Simulation summary

compound & symmetry & system & method & remark & result & lab value \\
\hline
CsKBi3 & Fmmm & - & DFT-PBEsol & - & cell volume per atom 43 Å³ per atom & - \\
LaPdSn4 & Cmcm & - & PET-OMAD-S (machine-learned potential) & without LO-TO splitting & highest optical phonon frequency at Γ 179 1/cm & - \\
InPbCsBr$_{5}$Cl & No. 1 & P = 1.5 GPa & PBEsol+D3 & - & electron effective mass 0.63 mₑ & - \\
AlScLa$_{2}$O$_{6}$ & No. 87 & - & DFT-r2SCAN & - & ΔH$_{f}$ -3.8 eV atom⁻¹ & - \\
C4H7I2NS2 & Cc & at 5 GPa & MS-PBEl & - & calculated minimum direct band gap 2.632 eV & - \\
NiTe$_{5}$ & No. 65 & - & PET-OMat-S (machine-learned potential) & - & lowest Γ-point phonon frequency excluding acoustic modes (imaginary reported as negative) -35.64 1/cm & - \\
BiAgSrBa & No. 216 & -2% isotropic strain within the (111) plane & DFT-r2SCAN & - & cell volume per atom 34 Å³ per atom & - \\
NaGaTe2 & P-4m2 & -0.5% biaxial strain in the (001) plane & HLE17 & - & onset energy of strong light absorption (abs. coeff. 10/μm) 2.698 eV; R at 589 nm 20.80 %; index of refraction at 589 nm 2.671; imaginary part of the refractive index at 589 nm 0.107; index of refraction at 193 nm 2.245; imaginary part of the refractive index at 193 nm 1.532 & - \\
Cd$_{5}$Cu$_{4}$Mn & No. 123 & - & PET-OMat-S (machine-learned potential) & without LO-TO splitting & highest optical phonon frequency at Γ 179 1/cm & - \\
Mg4S2SeTe & P-4m2 & - & PBEsol+D3(BJ) & - & electron effective mass 0.24 mₑ & - \\
C$_{6}$N$_{6}$O$_{3}$ & No. 14 & P = 2 GPa & rVV10 & - & calculated E$_{g}$ 3.4 eV & - \\
NOBrF$_{4}$ & No. 108 & P = 1 GPa & HSE06+D3 & - & calculated minimum direct band gap 3.100 eV & - \\
PdMn$_{6}$Fe & No. 25 & - & DFT-PBEsol & - & density 9.434 g/cm^3; mean distance to the closest neighbouring atom 2.418 angstrom; a-axis lattice constant 2.505 angstrom; b-axis length 7.996 angstrom; c 4.323 angstrom; Mn-site bond length averaged over the 12 nearest neighbours 2.475 angstrom & - \\
Ti$_{4}$V$_{2}$C$_{3}$N$_{3}$ & No. 156 & - & r²SCAN+rVV10 & - & ΔH$_{f}$ -0.9 eV atom⁻¹ & - \\
Ti3Te & Pm-3n & -1% uniaxial strain along [001] & DFT-r2SCAN & - & cell volume per atom 17 Å³ per atom & - \\
Ni$_{2}$RuTi$_{2}$Si$_{5}$ & No. 107 & I4mm-ordered, unlike-pair fraction 56% & HSEsol & - & DOS within ~0.4 eV of E$_{F}$ 0.342 states/eV per atom & - \\
Mn$_{2}$LaGeSi & No. 107 & +1% isotropic strain within the (001) plane & MS-PBEl & - & cell volume per atom 18 Å³ per atom & - \\
diiron silicide & No. 164 & +0.5% isotropic strain within the (0001) plane & DFT-PBEsol & - & a-axis lattice constant 3.904 angstrom; c 4.763 angstrom; density 7.384 g/cm^3; mean distance to the closest neighbouring atom 2.363 angstrom; minimum first-shell distance around Fe 2.354 angstrom; longest Fe bond length in the first coordination shell 2.411 angstrom & unstrained Fe2Si (P-3m1): a = 3.978, c = 5.069 Å (single crystal, single-crystal X-ray diffraction); unstrained Fe2Si (phase not stated): density = 7 g/cm³ \\
C$_{14}$H$_{16}$N$_{2}$O$_{6}$ & No. 2 & - & HSE06+D3(BJ) & - & calculated E$_{g}$ 2.6 eV & - \\
K3AsP2 & C2/c & +1.6% uniaxial strain along [100] & DFT-r2SCAN & doubtful & electron effective mass 1.70 mₑ & - \\
B8 beryllium telluride & - & - & AM05 & - & DOS within ~0.2 eV of E$_{F}$ 0.163 states/eV per atom; average v$_{F}$ 5.800 10⁵ m/s & - \\
C24H12 & P21/c & - & HSE06+D3(BJ) & - & cell volume per atom 9 Å³ per atom & volume = 9.85 Å³/atom (diffraction) \\
InN & F-43m & at 15 GPa & vdW-DF-C09 & - & calculated E$_{g}$ 0.0 eV & InN (zincblende, F-43m) at ambient pressure: band gap = 0.61 eV (direct) \\
CrB-type scandium monosilicide & No. 63 & P = 8 GPa & DFT-r2SCAN & - & calculated E$_{g}$ 0.0 eV & ScSi (Cmcm) at ambient pressure: band gap = 0 eV (metallic, no gap) \\